First-principles data

BaSrHf2O6 (P4/mmm, #123) (under an applied pressure of 3 GPa) was studied in MACE-MPA-0 (machine-learned potential), where its average volume per atom equals 14.3 Å³/atom. Ca3Fe2MnO8 (P2_1, #4) was studied in PBE+U, where its average volume per atom equals 12.0 Å³/atom. Within MACE-MPA-0 (machine-learned potential), Lu4HfO4Se4 (C2/m, #12) is found to have an average volume per atom of 18.8 Å³/atom. Within PBE, NbZr3N4 (Cmmm) is found to have an average volume per atom of 11.8 Å³/atom. laffittite (AgHgAsS3) ((010)-plane biaxial strain: -0.8%) was studied in r²SCAN, where its average volume per atom equals 22.5 Å³/atom. Measurements on unstrained AgHgAsS3 (Cc) find a volume of 21.86 Å³/atom (diffraction). Within PET-OMat-S (machine-learned potential), GeSi11C2 (R3m, #160) ((0001)-plane biaxial strain: +2.4%) is found to have an average volume per atom of 18.3 Å³/atom. Within PBE+D3(BJ), Ga2S2Se (P-3m1, #164) is found to have an average volume per atom of 22.7 Å³/atom. Within Stillinger-Weber (force field), HgZnTe2 (R3m, #160) is found to have an average volume per atom of 30.9 Å³/atom. BeReN2 (P6_3/mmc, #194) was studied in PBEsol, where its average volume per atom equals 8.2 Å³/atom. Within PBE+D3, MgSnN2 (Ima2) is found to have an average volume per atom of 17.2 Å³/atom. Within r²SCAN, Pt2Ge3 (Pnma, #62) (+1.6% [001] uniaxial strain) is found to have an average volume per atom of 17.7 Å³/atom. Within PBEsol, RbYOSe (Pmm2) is found to have an average volume per atom of 29.5 Å³/atom. MoSSe (Cm, #8) ((100)-plane biaxial strain: -3.6%) was studied in PBE+D3(BJ), where its average volume per atom equals 17.5 Å³/atom. Within PBEsol, HfZr3O8 (P-4m2, #115) (-1.6% [001] uniaxial strain) is found to have an average volume per atom of 10.9 Å³/atom. Within GFN1-xTB (tight binding), W3MoS2Se6 (P3m1, #156) (remark: doubtful: it relaxed to a cell whose proportions differ from the given one's by over 8%) is found to have an average volume per atom of 18.5 Å³/atom. Mo6PtAl (Pm-3) was studied in PBEsol, where its average volume per atom equals 15.1 Å³/atom. InGaZnO4 (R3m, #160) ((0001)-plane biaxial strain: -1%) was studied in PBEsol, where its average volume per atom equals 11.6 Å³/atom. Within PBE, Ga3Li (Pm-3m, #221) is found to have an average volume per atom of 17.0 Å³/atom. Within PBE+D3(BJ), Sb4S3Te3 (R3m, #160) is found to have an average volume per atom of 27.2 Å³/atom. Within PBE, Al2AsSb (P-4m2) (+2% uniaxial strain along [110]) is found to have an average volume per atom of 27.1 Å³/atom. B20 RuGe was studied in PBE, where its average volume per atom equals 14.6 Å³/atom. ZrTiSi2 (Pmn21) (-1.5% uniaxial strain along [100]) was studied in PET-OMat-S (machine-learned potential), where its average volume per atom equals 16.3 Å³/atom. Within PBEsol, CdZn2SSe2 (P3m1) is found to have an average volume per atom of 23.1 Å³/atom. HfZrRe2Si2 (Pm, #6) was studied in optB86b-vdW, where its average volume per atom equals 15.9 Å³/atom. Within PET-MAD-S 1.6+D3(BJ) (machine-learned potential), TaSbO5 (Pm) is found to have an average volume per atom of 13.6 Å³/atom. Within MACE-MPA-0 (machine-learned potential), cubic perovskite LaAlO3 (-3% [110] uniaxial strain) is found to have an average volume per atom of 10.9 Å³/atom. As measured, unstrained LaAlO3 (Pm-3m) has a volume of 11.11 Å³/atom (diffraction). ThCo3 (R-3m, #166) ((0001)-plane biaxial strain: +1%) was studied in PBEsol, where its average volume per atom equals 14.2 Å³/atom. Sr3CdFe2O6 (C2/m) (-0.8% biaxial strain in the (100) plane) was studied in PBE, where its average volume per atom equals 14.4 Å³/atom. rock-salt VO was studied in PBEsol, where its average volume per atom equals 8.8 Å³/atom. Experimentally, it has a volume of 8.57 Å³/atom (diffraction). Within PBE, Ga5AlN4P2 (Cm, #8) ((001)-plane biaxial strain: +1%) is found to have an average volume per atom of 14.4 Å³/atom. Sr2TiSnO6 (P4/mmm, #123) was studied in PBEsol, where its average volume per atom equals 12.6 Å³/atom. Within PBEsol, CsCl-type ScRu is found to have an average volume per atom of 15.9 Å³/atom. Experimentally, it has a volume of 16.43 Å³/atom (diffraction).